{"compound": "wurtzite BeO", "space_group": "P63mc", "method": "LDA (VWN)", "direction-averaged hole mass m_h (harmonic mean) [mₑ]": 1.040}
{"compound": "CsAu3Te2", "space_group": "P-3m1", "method": "WC", "direction-averaged hole mass m_h (harmonic mean) [mₑ]": 0.965}
{"compound": "tetragonal barium peroxide", "system": "at 7.5 GPa", "method": "r2SCAN", "direction-averaged hole mass m_h (harmonic mean) [mₑ]": 2.921}
{"compound": "AlBAs2", "space_group": "R3m", "method": "PBE", "direction-averaged hole mass m_h (harmonic mean) [mₑ]": 0.201}
{"compound": "zinc-blende GaAs", "space_group": "F-43m", "method": "r2SCAN+rVV10", "direction-averaged hole mass m_h (harmonic mean) [mₑ]": 0.120, "measured": "hole mass 0.45 m_e (300 K)"}
{"compound": "Bi2Mg2Ca", "space_group": "P-3m1", "method": "PBEsol", "direction-averaged hole mass m_h (harmonic mean) [mₑ]": 0.093, "isotropic shear modulus μ (Hill approximation) [GPa]": 24.00, "isotropic Young's modulus in the Voigt–Reuss–Hill (VRH) scheme [GPa]": 59.54, "elastic stiffness coefficient c11 [GPa]": 72.57, "elastic stiffness coefficient c12 [GPa]": 26.29, "measured": "hole mass 0.46 m_e (single crystal, density-of-states mass from room-temperature Seebeck and Hall data)"}
{"compound": "AgNCO", "space_group": "R3m", "method": "PBEsol", "direction-averaged hole mass m_h (harmonic mean) [mₑ]": 1.220, "isotropic shear modulus μ (Hill approximation) [GPa]": 3.51, "isotropic Young's modulus in the Voigt–Reuss–Hill (VRH) scheme [GPa]": 10.14, "elastic stiffness coefficient c11 [GPa]": 30.39, "elastic stiffness coefficient c12 [GPa]": 25.38}
{"compound": "wurtzite aluminum antimonide", "method": "PBE", "direction-averaged hole mass m_h (harmonic mean) [mₑ]": 0.195, "measured": "AlSb (zincblende, F-43m): hole mass 0.4 m_e (300 K)"}